cubic Sr2FeSbO6 (Fm-3m) was studied in r²SCAN+rVV10, where its cell volume per atom equals 12 Å3/atom.
Dy2CoTcO6 (P21/m) was studied in r2SCAN meta-GGA (remark: 4f levels left out), where its theoretical smallest direct gap equals 1.12 eV.
Within r2SCAN meta-GGA, hexagonal Li4NiSn (P6/mmm) is found to have a magnetization M of 0.0 μB/atom.
Within r2SCAN meta-GGA, cubic AcAg3(PO4)3 (Fm-3c) is found to have a ρ of 4.98 g/cm³, an energy above the lowest-energy combination of other phases of 61 meV/atom and a crystal binding energy relative to isolated atoms of 4.91 eV per atom.
Within r2SCAN meta-GGA, orthorhombic LaGdSb4 (Cmc21) is found to have a maximum on-site magnetic moment of 7.10 μ_B, a Js of 0.00 T, an absolute DOS spin polarization at EF of 0.0 % and a ferromagnetic stabilization energy relative to the lowest competing magnetic order of -7 meV per magnetic atom.
Within GGA-PBE, Cd3TeO6 (P21/c) is found to have an enthalpy of formation of -1.1 eV per atom.
Within r2SCAN meta-GGA, tetragonal MnRhRuO6 (P42nm) is found to have a cell volume per atom of 10 Å3/atom.
cubic Ni4H (Pm-3m) was studied in r2SCAN meta-GGA, where its energy difference ΔE = E(AFM) − E(FM) with both states in the same structure equals 45.4 meV per magnetic atom, its change in E_AFM − EFM per 1% volume expansion equals 0.39 meV per magnetic atom, its relative volume difference between parallel and antiparallel spin alignments (parallel minus antiparallel) equals 0.26 % and its ratio of magnetic moment magnitudes, parallel to antiparallel spin order equals 1.96.
Within r2SCAN meta-GGA, hollandite KRu4O8 is found to have a cell volume per atom of 12 Å3/atom. In the lab, KRu4O8 (I4/m) shows a volume of 11.72 Å³/atom (diffraction).
hexagonal TaZn2 (P63/mmc) was studied in r2SCAN meta-GGA, where its cell volume per atom equals 15 Å3/atom.
Within r2SCAN meta-GGA, cubic Zr6Fe14Co8Zn (F-43m) is found to have a maximum on-site magnetic moment of 2.82 μ_B, a Js of 1.28 T, an absolute DOS spin polarization at EF of 34 % and a ferromagnetic stabilization energy relative to the lowest competing magnetic order of 175 meV per magnetic atom.
Within r2SCAN meta-GGA, tetragonal NaW2O6 (P4/mmm) is found to have an enthalpy of formation of -2.3 eV per atom.